Crystal & Space group & Case & experiment & Functional & Remark & Result \\
\hline
ilmenite-type ZnSnO$_3$ & - & - & optical gap 3.7 eV (at an unstated temperature, by optical absorption) & DD-RSH-CAM & - & calculated band gap 4.36 eV \\
Sr4SiGeO8 & Cmmm & - & - & LAK & doubtful & hole mass (harmonic mean over directions) 1.464 m_e \\
Li5PSe & P4/mmm & - & - & r²SCAN & - & mean electron effective mass 0.47 m_e \\
RhTi4Al5 & P4/mmm & - & - & BEEF-vdW & - & volume 15.8 Å³/atom \\
TaRh & P4/mmm & - & - & PET-OMat-S (machine-learned potential) & - & lowest optical phonon at the zone centre (negative if imaginary) 131.4 cm⁻¹ \\
Co$_3$PtNi$_2$ & P2/m & +0.75% uniaxial strain along [010] & - & r²SCAN & - & volume 11.7 Å³/atom \\
In$_3$Te$_4$ & R$\bar{3}$m & +1.5% uniaxial strain along [0001] & - & r²SCAN & - & calculated band gap 0.00 eV \\
Pd$_2$CuAl$_4$ & R$\bar{3}$m & - & - & r²SCAN & - & density 6.055 g/cm³; mean distance to the nearest neighbour 2.542 Å; lattice constant a 4.219 Å; lattice constant c 20.51 Å; mean distance from the Pd site to its 11 nearest neighbours 2.683 Å \\
Ru$_6$AgCu & C2/m & on the lattice of Co6AgCu & - & HSE06 & - & density of states within about 0.2 eV of the Fermi level 0.951 states/eV per atom \\
La2TaNbO8 & C2 & +0.8% biaxial strain in the (100) plane & - & r²SCAN & - & volume 14.0 Å³/atom \\
NbMoGa$_6$ & P4/mmm & - & - & MACE-MPA-0 (machine-learned potential) & - & volume 15.4 Å³/atom \\
C$_{10}$H$_4$Cl$_2$N$_2$S & P$\bar{1}$ & at 1.5 GPa & - & mTASK & doubtful & hole mass (harmonic mean over directions) 1.715 m_e \\
Ti$_2$CrCoPt$_2$Al$_2$ & Pmmm & +0.75% uniaxial strain along [100] & - & PBEsol+DMFT & - & largest lasting moment of a d shell in the paramagnet 0.503 μB; largest instantaneous moment of a d shell 1.857 μB; mass enhancement of the quasiparticles 1.531 \\
Sn$_2$GeSe$_6$ & - & 2D form, +1% biaxial strain in its plane & - & PBEsol+D3(BJ) & - & ionization energy 5.80 eV \\
Ti$_3$Pt$_{12}$Cu & P4/mmm & - & - & PBEsol & - & formation energy -0.72 eV/atom \\
Ti2PtSe6 & C2/m & at 3 GPa & - & r2SCAN+D3(BJ) & - & density of states within about 0.2 eV of the Fermi level 0.114 states/eV per atom \\
Mn$_3$Co$_5$ & Pmm2 & - & - & r²SCAN & - & density of states within about 0.2 eV of the Fermi level 1.310 states/eV per atom; spin polarisation near the Fermi level -14.76 %; largest spin moment on one atom 2.955 μB \\
Na$_2$UO$_4$ & Cmmm & - & Na2UO4 (Pccn): volume 14.49 Å³/atom (diffraction) & r2SCAN+D3(BJ) & - & volume 15.7 Å³/atom \\
Fe$_4$CoIn$_2$ & R$\bar{3}$m & - & - & PBEsol+SOC & - & density of states within about 0.2 eV of the Fermi level 0.662 states/eV per atom; largest spin moment on one atom 2.421 μB; largest orbital moment on one atom, in size 0.059 μB \\
Zn$_2$PbSe$_4$ & I$\bar{4}$ & - & - & PBEsol & - & calculated band gap 0.00 eV \\
CoPtNi$_2$Si$_4$ & Pm & - & - & PBEsol & - & formation energy -0.65 eV/atom \\
NaAlCr$_2$O$_8$ & C2/m & - & - & SevenNet-l3i5 (machine-learned potential) & - & volume 13.6 Å³/atom \\
Al$_5$SiS$_4$ & I4/m & at 12 GPa & - & PBEsol & - & volume 15.0 Å³/atom \\
Hf2Cu2GeSiAs2 & P-4m2 & - & - & mBEEF & - & density of states within about 0.2 eV of the Fermi level 0.147 states/eV per atom \\